Simulation summary

Within DFT (LDA), AlGa₃B₂N₆ (Amm2, No. 38) is found to have an average electron effective mass of 0.34 m0.
Within DFT-r2SCAN, Al₃Ta₂C₄ (P6₃/mmc, No. 194) is found to have an electronic DOS in a window of about ±0.4 eV centered on the Fermi energy of 0.126 states/eV per atom.
Zn4SnSiO8 (C2/m) was studied in SevenNet-0 (machine-learned potential), where its incompressibility equals 156 GPa.
Within DFT-r2SCAN, lithium arsenate (I4/mmm, No. 139) (remark: doubtful: it includes the strain energy of another functional's geometry) is found to have a ΔEf of -1.89 eV per atom. Measurements on Li3AsO4 (Pmn21) find a formation enthalpy of -2.205 eV/atom (298 K, Barin's thermochemical tables).
Within DFT-PBEsol, Ni4Sn3Si (Pm) (+1.5% biaxial strain in the (010) plane) is found to have an electronic DOS in a window of about ±0.2 eV centered on the Fermi energy of 0.292 states/eV per atom, an E_strained − E_unstrained of 2.066 meV atom⁻¹ and a mean in-plane stress σ∥ (positive = tensile) of 1.023 GPa.
PtSSe (P3m1, No. 156) (P3m1 chemical order, 40% hetero-pairs) was studied in DFT-r2SCAN, where its electronic DOS in a window of about ±0.4 eV centered on the Fermi energy equals 0.160 states/eV per atom.
MoReS4 (P-6m2) was studied in DFT-PBE, where its total magnetic moment per atom equals 0.08 μB/atom.
TiSrGeO₅ (P2₁/c, No. 14) (+2.4% (001) biaxial strain) was studied in DFT-PBEsol, where its lattice parameter a equals 6.952 Å, its b equals 9.265 Å, its c-axis length equals 7.208 Å, its ρ equals 4.564 g/cm3, its mean nearest-neighbor separation equals 1.869 Å and its shortest Sr–X distance (X in the first shell) equals 2.475 Å. Experiment gives TiSrGeO5 (P21/c) a = 6.785 Å (298 K, powder X-ray diffraction, on the paper's own axes).
ZrHfCSe (R3m, No. 160) (+2.4% (0001) biaxial strain, out-of-plane dimension fixed) was studied in DFT-PBE (remark: doubtful: it includes the strain energy of another functional's geometry), where its E_strained − E_unstrained equals -4.550 meV atom⁻¹.
Within DFT-PBEsol, ScInO₃ (C2/m, No. 12) (constrained to the InGaO₃ lattice) is found to have a mean nearest-neighbor separation of 2.002 Å and a mean bond length between the Sc site and its 6 nearest neighbours of 2.095 Å.
Within DFT (LDA), cubic VCaO₃ (Pm3̄m, No. 221) (6 GPa) is found to have a calculated band gap of 0.00 eV.
Within WC+SOC, Co₆VTa (P6̄m2, No. 187) (12 GPa) is found to have an electronic DOS in a window of about ±0.2 eV centered on the Fermi energy of 0.857 states/eV per atom.